First-principles data

MgHf₂Pt₄Zn [R3̄m, rhombohedral], +2.4% axial strain in the [0001] direction by DFT (r2SCAN) => density of states within about 0.2 eV of the Fermi energy 0.462 states/eV per atom, strain energy 3.647 meV atom⁻¹, tension-positive uniaxial stress 2.718 GPa
Cd₅ZnS₄Te₂ [P3m1, trigonal] by DFT (r2SCAN) => atomic volume 27.3 Å³/atom
ScTaCoZn [P4mm] by DFT (PBEsol) => density of states within about 0.2 eV of the Fermi energy 0.740 states/eV per atom, ⟨v_F⟩ 2.596 10⁵ m/s
LaAgIn₅ [P4/mmm, tetragonal], -2.25% biaxial strain parallel to (001) by rev-vdW-DF2 (remark: doubtful) => density of states within about 0.2 eV of the Fermi energy 0.471 states/eV per atom
RbBrI6 [R-3m], on the lattice of KBrI6 by DD-RSH-CAM => calculated min. direct gap 2.553 eV
SrMg5P4 [P-3m1], +1.5% shear strain between [11-20] and [0001] by DFT (PBEsol) => strain energy 0.564 meV atom⁻¹, shearing stress 0.575 GPa
AgSeO₃ [P2₁/m, monoclinic] by GW (G0W0 from PBEsol) => calculated band gap 1.63 eV
SrMgLa2O5 [Immm] by MACE-MPA-0 (machine-learned potential) => ΔH_f -3.17 eV atom⁻¹
MgY₂ [I4/mmm, tetragonal], constrained to the MgLa₂ lattice by DFT (PBEsol) => Debye temperature from elastic wave velocities 248.0 K
CaSnSb₂O₈ [Cmmm, orthorhombic] by DFT (r2SCAN) => mass density 5.880 g/cm3, mean NN distance 2.009 Å, cell length a 6.665 Å, cell parameter along the b axis 7.013 Å, lattice parameter c 6.408 Å, average distance from the Ca site to its 6 nearest neighbors 2.240 Å
Ag₂TiBr₆ [R3̄, rhombohedral] by r²SCAN+rVV10 => ΔH_f -1.12 eV atom⁻¹
ScAgSi₂ [P4/nmm, tetragonal] by DFT (PBEsol) => atomic volume 16.4 Å³/atom
K2NiF4-type Sr₂SnO₄ [I4/mmm, tetragonal], -1% axial strain in the [110] direction by DFT (PBEsol) => calculated min. direct gap 3.301 eV; vs experimental value: unstrained Sr2SnO4 (Cmce): optical gap 4.6 eV (roughly, at an unstated temperature, by optical absorption)
calcite-type InBO₃ [R3̄c, rhombohedral], -1% axial strain in the [11̄00] direction by DFT (r2SCAN) => calculated band gap 3.57 eV; vs experimental value: unstrained InBO3 (R-3c): band gap 5.4 eV (powder)
Li₃Cu₃P₂S₈ [P1, triclinic] by DFT (PBEsol) => ΔH_f -0.65 eV atom⁻¹
LiHSe [Cc, monoclinic] by WC => ΔH_f -0.63 eV atom⁻¹